Simulation summary

| Compound | Symmetry | System | lab value | Functional | Remark | Result |
|---|---|---|---|---|---|---|
| indium(III) arsenide | No. 194 | - | InAs (phase not stated): band gap = 0.36 eV (300 K, thermal band gap) | HSE06 | - | calculated energy gap 0.00 eV |
| Ca₃SiO | No. 74 | -1.5% isotropic strain within the (010) plane | unstrained Ca3SiO (Imma): band gap = 0.87 eV (powder, diffuse reflectance) | LAK | - | calculated energy gap 0.31 eV |
| LaIr2In9 | P6/mmm | - | - | MACE-MPA-0 (machine-learned potential) | without LO-TO splitting | ω_max(Γ) 223 cm-1 |
| C₇H₁₃ClN₂O₅ | No. 14 | +3.6% [001]/[010] shear strain | - | r2SCAN+D3(BJ) | doubtful: the cell may not be fully relaxed | calculated smallest direct gap 4.735 eV |
| MoCr₄In | No. 216 | - | - | PET-OMat-S (machine-learned potential) | - | bulk elastic modulus 205 GPa |
| PuPt | No. 166 | - | - | r²SCAN | not the ground state; doubtful; without LO-TO splitting | ω_max(Γ) 119 cm-1 |
| CuGeSbSe | R3m | - | - | GGA-PBEsol | - | atomic volume 24.0 A^3/atom |
| Cd₃Zn₄Te₇ | No. 8 | - | - | GGA-PBEsol | - | bulk elastic modulus 46 GPa |
| Sc₆MnTeSe | No. 189 | - | - | HSE06 | doubtful: it includes the strain energy of another functional's geometry | formation energy -0.69 eV atom⁻¹ |
| C₈H₆N₂O₂S₄ | No. 2 | - | - | TASK | - | calculated smallest direct gap 1.698 eV |
| Mg₂ZnAs₂ | No. 72 | +1.5% strain applied along the [001] axis | - | r²SCAN | - | E(ε) − E(0) 0.560 meV/atom; stress along the uniaxial loading direction (positive for tension) 0.603 GPa |
| ZrSn₂ | No. 181 | - | - | LDA | doubtful: it includes the strain energy of another functional's geometry | formation energy -0.52 eV atom⁻¹ |
| Fe₈Zn | No. 139 | - | - | GGA-PBEsol | - | electronic DOS in a window of about ±0.2 eV centered on the Fermi energy 0.999 states/eV per atom; spin polarization near EF 2.81 %; max. atomic spin moment ms 2.206 Bohr magnetons |
| niobium monoboride | No. 62 | - | NbB (Cmcm): volume = 11.39 Å³/atom (diffraction) | PET-OMat-S (machine-learned potential) | - | atomic volume 11.6 A^3/atom |
| ordered Nb₀.₅Ta₁.₅C | No. 12 | +1.5% isotropic strain within the (001) plane | - | r²SCAN | - | maximum first-shell Nb–neighbour separation r_max 2.214 angstrom; out-of-plane strain normal to (001) -1.052 % |
| YCo₃Ni₂ | No. 191 | ferromagnetic alignment | - | LDA+SOC | - | electronic DOS in a window of about ±0.2 eV centered on the Fermi energy 1.350 states/eV per atom; max. atomic spin moment ms 1.382 Bohr magnetons |
| Al₃B₄N₆As | No. 160 | - | - | r²SCAN | - | formation energy -0.85 eV atom⁻¹ |
| Co₃Pt₂ | No. 164 | +0.75% isotropic strain within the (0001) plane | - | AM05 | - | electronic DOS in a window of about ±0.2 eV centered on the Fermi energy 1.024 states/eV per atom; spin polarization near EF -39.11 %; max. atomic spin moment ms 1.833 Bohr magnetons |
| alpha-yttrium sulfide fluoride | No. 129 | - | - | G0W0+BSE | - | median optical transition energy 7.376 eV |
| Cu₂HgSiO₄ | No. 31 | - | - | SOGGA | - | formation energy -1.20 eV atom⁻¹ |
| Mo2CAs | Pmm2 | - | - | r²SCAN | - | formation energy -0.01 eV atom⁻¹ |
| Nb₄Zn | No. 69 | in the unit cell of Nb₄Au | - | GGA-PBEsol | - | calculated energy gap 0.00 eV |
| Au₂Te₂Se | No. 12 | - | - | GGA-PBEsol | doubtful: the cells may differ in a second way, such as a distortion that only some of them made, so their differences needn't come from the stated change | atomic volume 23.1 A^3/atom |
| GdSn₃ | No. 123 | - | - | LDA | - | electronic DOS in a window of about ±0.4 eV centered on the Fermi energy 0.467 states/eV per atom; max. atomic spin moment ms 7.282 Bohr magnetons |
| Co4FePtNi12 | P-1 | +2% uniaxial strain along [100] | - | HSE12 | - | electronic DOS in a window of about ±0.4 eV centered on the Fermi energy 0.179 states/eV per atom; spin polarization near EF 7.31 %; max. atomic spin moment ms 3.414 Bohr magnetons |
| FeCo₃Ni₃ | No. 8 | - | - | HSE06 | - | electronic DOS in a window of about ±0.2 eV centered on the Fermi energy 0.312 states/eV per atom; spin polarization near EF -32.53 %; max. atomic spin moment ms 3.239 Bohr magnetons |
| Hf₃Ni₄ | No. 139 | in the unit cell of Ti₃Ni₄ | - | BEEF-vdW | - | electronic DOS in a window of about ±0.2 eV centered on the Fermi energy 0.708 states/eV per atom |
| Li₃VS₃Te | No. 160 | - | - | GGA-PBEsol | - | lowest optical phonon frequency at Γ (imaginary shown as negative) 49.45 cm-1; one-third of the trace of the high-frequency dielectric tensor 3.837; isotropically averaged refractive index n(λ → ∞) 1.959 |
| sulphur | No. 154 | external pressure of 1 GPa | - | evGW0@r2SCAN | - | calculated smallest direct gap 4.049 eV |
| MgAg₂SnTe₄ | No. 40 | - | - | PET-MAD-S 1.6+D3(BJ) (machine-learned potential) | - | formation energy -0.36 eV atom⁻¹ |
| CdTi₂Mo | No. 123 | - | - | PET-MAD-S 1.6 (machine-learned potential) | - | lowest optical phonon frequency at Γ (imaginary shown as negative) 124.6 cm-1 |
| Zn2Gd | Fd-3m | -1% uniaxial strain along [110] | - | GGA-PBEsol | - | volumetric mass density 8.668 g/cc; mean nearest-neighbour (NN) spacing 2.835 angstrom; distance from zinc to the closest atom in its first coordination shell 2.669 angstrom; maximum first-shell Zn–neighbour separation r_max 2.702 angstrom; strain averaged over the two transverse directions 0.257 % |